First-principles data

Formula & Space group & Case & Functional & Remark & Result & expt. \\
\hline
MgO2 & Pa-3 & -1.5% uniaxial strain along [001] & r2SCAN meta-GGA & - & energy relative to the unstrained structure 1.583 meV atom⁻¹; uniaxial stress (+ tensile, − compressive) -3.622 GPa & - \\
SrCaBi4O8 & Cm & - & r²SCAN+D3(BJ) & - & highest phonon frequency at q = 0 for the cell used in the calculation 683.9 1/cm; E_mix (ref. SrBi2O4 and CaBi2O4, both C2/m) 3.052 meV atom⁻¹ & - \\
In2GaAs2Bi & Cm, monoclinic & - & DFT (PBEsol) & - & calculated energy band gap 0.00 eV & - \\
MgLiKTe2 & I-4m2, tetragonal & - & PET-MAD-S 1.6+D3(BJ) (machine-learned potential) & - & c44 3.95 GPa; polycrystalline Poisson's ratio ν (Hill average) 0.306 & - \\
Ga4ScLa & P6/mmm, hexagonal & - & DFT (PBEsol) & - & DOS within ~0.2 eV of EF 0.545 states/eV per atom; ħω_p (directional average) 4.023 eV; ab-plane unscreened plasma frequency 4.183 eV; ωp ∥ c 3.682 eV; bulk resistivity × MFP, directional mean 15.51 10⁻¹⁶ Ω m²; basal-plane resistivity scaling figure of merit (ρ0λ) 15.13 10⁻¹⁶ Ω m² & - \\
HgSrBaSb2 & Cmc2_1, orthorhombic & - & DFT (PBEsol) & - & B0 34 GPa & - \\
zirconium ditelluride & R-3m, rhombohedral & biaxial ε∥ = -0.5%, (0001) plane & r²SCAN+rVV10 & - & volume 32.0 A^3/atom & - \\
Zn4MgSe3Te2 & R3m, rhombohedral & biaxial ε∥ = -1%, (0001) plane & r2SCAN meta-GGA & - & volume 25.5 A^3/atom & - \\
CdMg2C3N6 & C2/m, monoclinic & - & HSEsol & - & calculated energy band gap 4.13 eV & - \\
B2CS & I-42d, tetragonal & - & DFT-LDA & - & calculated minimum vertical band gap 1.182 eV & - \\
SnIrNiTi & I-4m2, tetragonal & - & DFT (PBEsol) & - & arithmetic mean of the Voigt and Reuss shear moduli 60.00 GPa; E_VRH 163.6 GPa; c11 262.9 GPa; c12 141.4 GPa; c13 181.6 GPa; c33 269.6 GPa & - \\
AgMn2AlO4 & I-42m & - & PBEsol+DMFT & not the ground state & largest persistent d-electron local moment in the paramagnet 4.818 μB; maximum short-time (τ = 0) d-shell moment 4.837 μB & - \\
Pb2Sn2SSe3 & Pmm2 & +1.5% uniaxial strain along [010], other dimensions held & WC & - & energy relative to the unstrained structure 2.550 meV atom⁻¹; uniaxial stress (+ tensile, − compressive) 1.954 GPa & - \\
FeInB2O6 & R-3, rhombohedral & - & HSE06 hybrid DFT & not the ground state & a 4.728 Å; cell parameter along the c axis 15.05 Å; density 4.931 g/cc; mean distance to the closest neighbouring atom 1.519 Å; minimum first-shell distance around B 1.373 Å; distance from B to its farthest first-shell neighbor 1.373 Å & - \\
HfV2O4 & Imma & - & MACE-MPA-0 (machine-learned potential) & - & lowest zone-center optical phonon frequency (negative if imaginary) 52.27 1/cm & - \\
barium zirconate & Cmmm, orthorhombic & - & DFT (PBEsol) & - & volume 15.0 A^3/atom & BaZrO3 (Pm-3m): volume 14.73 Å³/atom (diffraction) \\